Computed values

[DFT-r2SCAN] CeSn (Pm-3m): electronic density of states near the Fermi level (within about 0.2 eV) = 2.453 states/eV per atom, Fermi-surface average of vF = 1.937 10⁵ m/s, spin polarisation of the electronic states near the Fermi level = 70.51 %, highest spin moment of any atom = 1.088 μ_B
[MACE-MPA-0 (machine-learned potential)] In2ScZn (No. 123): average volume per atom = 20.9 Å³ per atom
[DFT-HSE06] corundum-type In2O3 (R-3c), -4.5% uniaxial strain along [1-100]: computed minimum vertical band gap = 2.715 eV, strain energy per atom = 17.33 meV per atom, σ (uniaxial, tension positive) = -9.431 GPa; vs observed: unstrained In2O3 (cubic bixbyite, Ia-3): optical gap 3.75 eV
[DFT-r2SCAN] Ge2NiZr (No. 129): mass density = 7.589 g/cm^3, ⟨dNN⟩ = 2.561 Å, length of lattice vector a = 3.798 Å, c = 8.953 Å, mean distance d_avg of the 4 nearest atoms from the Ni site = 2.365 Å
[DFT-PBEsol] AuBaGe2Li (No. 119): electronic density of states near the Fermi level (within about 0.2 eV) = 0.409 states/eV per atom
[DFT-PBEsol] Al2LuO6Y (No. 123): lowest optical-branch frequency at the BZ center (negative for an imaginary mode) = -264.5 cm⁻¹, average electronic part of the relative permittivity = 4.694, directionally averaged long-wavelength refractive index = 2.167, birefringence (ne − no) = 0.001
[SevenNet-0 (machine-learned potential)] C2GaMo3 (No. 194): formation energy per atom = -0.15 eV atom⁻¹
[DFT-r2SCAN] Al6IrNi4Pt (No. 107): electronic density of states near the Fermi level (within about 0.4 eV) = 0.413 states/eV per atom, shear modulus (VRH average) = 66.63 GPa, Young's modulus (Voigt–Reuss–Hill average) = 179.1 GPa, second-order elastic constant C11 = 326.7 GPa, second-order elastic constant C12 = 78.17 GPa, second-order elastic constant C13 = 167.1 GPa
[AM05] CaCuZn2Se4 (I-42m): electronic density of states near the Fermi level (within about 0.2 eV) = 0.971 states/eV per atom
[DFT-PBEsol] Au9InSn2 (P-6m2), +3% biaxial strain in the (0001) plane, other dimensions held: electronic density of states near the Fermi level (within about 0.4 eV) = 0.346 states/eV per atom, average in-plane stress (σxx + σyy)/2 (tensile > 0) = 4.814 GPa
[PBEsol+DMFT] Co3PtNi2 (P3m1): highest long-lived on-site d-electron moment in the paramagnetic (PM) phase = 1.063 μ_B, largest unscreened (instantaneous) d-shell local moment = 1.712 μ_B, quasiparticle mass enhancement = 2.403
[DFT-HSE06] CeCu2La3O8 (No. 38), at 6 gigapascals: computed electronic band gap = 0.00 eV
[LDA+U] ScMnCl5 (C2/c), spins up-up-down-down (remark: doubtful: it relaxed to a cell whose proportions differ from the given one's by over 8%): magnetic moment = 0.00 μB per atom
[PBEsol+DMFT] Mn4HgS4Te (Cm): computed electronic band gap = 1.65 eV
[DFT-r2SCAN] ScZrTaO6 (P-31c): formation energy per atom = -3.48 eV atom⁻¹
[optPBE-vdW] Ta3C2 (Cmcm) (remark: doubtful: it includes the strain energy of another functional's geometry): formation energy per atom = -0.48 eV atom⁻¹
[PET-OMat-S (machine-learned potential)] Au3Ge (No. 59): shear modulus (VRH average) = 14.21 GPa, Young's modulus (Voigt–Reuss–Hill average) = 40.85 GPa, Poisson's ratio (Hill) = 0.438, aggregate compressional wave velocity VP = 2.910 km/s, transverse wave speed cT in a polycrystalline solid = 0.967 km/s, Debye temperature from elastic wave velocities = 124.7 K
[DFT-r2SCAN] Co2O6Sb (No. 162): magnetic moment = 0.11 μB per atom
[DFT-PBEsol] LiNbRuPb (F-43m): second-order elastic constant C44 = 69.38 GPa, Poisson's ratio (Hill) = 0.337, aggregate compressional wave velocity VP = 4.671 km/s, transverse wave speed cT in a polycrystalline solid = 2.316 km/s, Debye temperature from elastic wave velocities = 307.1 K
[DFT-r2SCAN] CoFe5GeMn (No. 10): distance from manganese to the closest atom in its first coordination shell = 2.455 Å, distance from Mn to its farthest first-shell neighbor = 2.928 Å
[DFT-PBEsol] GaNbZn (No. 194) (remark: without LO-TO splitting): highest optical phonon frequency at Γ = 260 cm⁻¹
[HSE06+D3] N (No. 20), at 1.5 gigapascals: computed electronic band gap = 9.13 eV; vs observed: N2 (Pa-3): optical gap 8.5 eV (film, 6 K, VUV absorption)
[PET-OMat-S (machine-learned potential)] HfMo2N4Nb (No. 164), ordered P-3m1 structure with 33% unlike-atom pairs: transverse wave speed cT in a polycrystalline solid = 3.731 km/s, Debye temperature from elastic wave velocities = 563.5 K
[HSE06+D3] C6H6Se4 (No. 4): mass density = 2.752 g/cm^3, ⟨dNN⟩ = 1.335 Å, length of lattice vector a = 6.657 Å, lattice parameter b = 9.556 Å, c = 7.655 Å, β angle of the conventional unit cell = 102.5 °
[DFT-PBEsol] Mn2NbZr2 (No. 71): Debye temperature from elastic wave velocities = 355.2 K
[DFT-PBEsol] ordered GaTe0.25Se0.25S0.5, ultrathin sheet: length of lattice vector a = 3.754 Å, lattice parameter b = 6.458 Å, ⟨dNN⟩ = 2.407 Å, thickness d from the bottommost to the topmost atom = 5.037 Å, distance from tellurium to the closest atom in its first coordination shell = 2.611 Å, distance from Te to its farthest first-shell neighbor = 2.629 Å
[DFT-PBEsol] FeGa5Ru4 (No. 123) (remark: doubtful): spin polarisation of the electronic states near the Fermi level = -17.38 %
[DFT-PBEsol] BiSbSiZn (No. 24): computed electronic band gap = 0.00 eV
[DFT-PBEsol] CP4Si2 (No. 41): formation energy per atom = 0.33 eV atom⁻¹
[DFT-HSE06] Co3Fe2Mn4 (No. 12) (remark: doubtful: it includes the strain energy of another functional's geometry): formation energy per atom = 0.65 eV atom⁻¹
[HSE12] CFe2LaZn2 (No. 123), fixed LaRu2Zn2C cell: magnetic moment = 0.99 μB per atom
[DFT (LDA)] Co6TaTi5 (No. 65), at 5 gigapascals (remark: doubtful): magnetic moment = 0.00 μB per atom